Calculations on Ru2Al3 (space group I4/mmm) with r²SCAN yield an a-axis lattice constant of 3.076 Å, a lattice parameter c of 14.28 Å, a D_calc of 6.958 g/cm^3, a mean nearest-neighbour (NN) spacing of 2.541 Å and a shortest interatomic distance of 2.515 Å. Calculations on CsMgAgSe2 (space group C2/m) with r²SCAN yield an a-axis lattice constant of 6.410 Å, a cell length b of 14.74 Å and a lattice parameter c of 6.460 Å. With r2SCAN+D3(BJ), we obtain for Ag substituting for Pt in 1T-PtSe2 (space group P-3m1) (1 in 9) an a-axis lattice constant of 3.757 Å, a lattice parameter c of 5.073 Å, an average nearest-neighbor distance at the 6-coordinate dopant site of 2.649 Å and a change in average atomic volume of -1.695 %. With PBEsol, we obtain for a substitutional vanadium impurity at the Mn site in MnPdTe (space group R3m) (1 in 8) an a-axis lattice constant of 4.404 Å, a lattice parameter c of 10.75 Å, an average nearest-neighbor distance at the 4-coordinate dopant site of 2.746 Å and a change in average atomic volume of 0.080 %. Calculations on a Cu_Au center in Nb3Au (space group P4/mmm) (1 in 8) with r²SCAN yield an a-axis lattice constant of 3.378 Å, a lattice parameter c of 6.197 Å, an average nearest-neighbor distance at the 14-coordinate dopant site of 3.021 Å and a change in average atomic volume of -0.804 %. Calculations on PdNb2S2Se4 (space group C2/m) with r2SCAN+rVV10 yield an a-axis lattice constant of 12.37 Å, a cell length b of 3.340 Å, a lattice parameter c of 10.17 Å, a D_calc of 5.859 g/cm^3, a mean nearest-neighbour (NN) spacing of 2.460 Å and a lattice angle β of the conventional cell of 114.9 °. With PBEsol, we obtain for HoMn2Si2 (space group I4/mmm) an a-axis lattice constant of 3.846 Å, a lattice parameter c of 10.14 Å, a D_calc of 7.327 g/cm^3, a mean nearest-neighbour (NN) spacing of 2.461 Å and a shortest interatomic distance of 2.332 Å. Experiment gives it a = 3.909, c = 10.424 Å (diffraction). Calculations on Ru2Ni3PtAl6 (space group P4/mmm) with r²SCAN yield an a-axis lattice constant of 3.008 Å and a lattice parameter c of 16.93 Å. Calculations on a Pb_Ga center in Mo3GaSe3 (space group P63/m) (1 in 4) with r²SCAN yield an a-axis lattice constant of 8.781 Å, a lattice parameter c of 4.492 Å, an average nearest-neighbor distance at the 12-coordinate dopant site of 3.404 Å and a change in average atomic volume of -0.032 %. With r2SCAN+D3(BJ), we obtain for Sc2GeSe4 (space group R3m) an a-axis lattice constant of 3.803 Å and a lattice parameter c of 40.68 Å. Calculations on Au substituting for Co in Mo2Rh3Co3 (space group P-6m2) (1 in 9) with r²SCAN yield an a-axis lattice constant of 5.346 Å, a lattice parameter c of 4.293 Å, an average nearest-neighbor distance at the 12-coordinate dopant site of 2.717 Å and a change in average atomic volume of 2.295 %. Calculations on Bi substituting for Ge (site 3 of 4) in W5Ge4Si6 (space group I4mm) (25% Bi) with PBEsol yield an a-axis lattice constant of 3.228 Å, a lattice parameter c of 43.67 Å, an average nearest-neighbor distance at the 10-coordinate dopant site of 3.201 Å and a change in average atomic volume of 8.555 %.